ScGaO3 [C2/m], under uniaxial strain of -1% in the [100] direction | DFT-PBEsol | lattice constant a 12.67 Å | lattice constant b 3.173 Å | lattice constant c 5.959 Å | density 4.615 g/cm³ | mean distance to the nearest neighbour 1.888 Å | shortest distance from O to its first shell of neighbours 1.836 Å
In4Ga3N6As [R3m] | DFT-PBE | formation energy -0.09 eV/atom
Cd2SSe [R-3m] | PET-OMat-S (machine-learned potential) | volume 22.3 Å³/atom
YAlO3 [Imma], +1.5% uniaxial strain along [001], other dimensions held | HSE06@PBE | calculated smallest direct gap 6.188 eV
NaFeNb2O6 [P4/mmm], pressure: 10 GPa | DFT-PBE | change in volume -4.732 %
LuOs2Si2 [I4/mmm], under biaxial strain of -3% in the (100) plane | DFT-r2SCAN | volume 15.8 Å³/atom
tetrataenite (NiFe) | DFT-PBEsol | longitudinal speed of sound in a polycrystal 6.200 km/s | transverse speed of sound in a polycrystal 3.384 km/s | elastic Debye temperature 509.1 K; vs lab value: NiFe (alloy, Fm-3m): Debye temperature = 419 K (from elastic constants, from low-temperature single-crystal elastic constants)
TiSiC2 [Cm], pressure: 3 GPa | DFT-r2SCAN | volume 11.5 Å³/atom
Rb2KVF6 [Fm-3m] | DFT-PBEsol (remark: doubtful) | largest spin moment on one atom 1.497 μB
GeSiO4 [C2], using the SnSiO4 cell parameters | DFT-PBE | mean distance to the nearest neighbour 1.669 Å | mean distance from the Ge site to its 4 nearest neighbours 1.759 Å
Cu [Fd-3m] | DFT-PBE | density of states within about 0.2 eV of the Fermi level 0.334 states/eV per atom | energy relative to the hcp structure 148.4 meV/atom
SrBeTiPb2 [P4/nmm], using the CaBeTiPb2 cell parameters | DFT-PBE (remark: doubtful) | density of states within about 0.2 eV of the Fermi level 0.552 states/eV per atom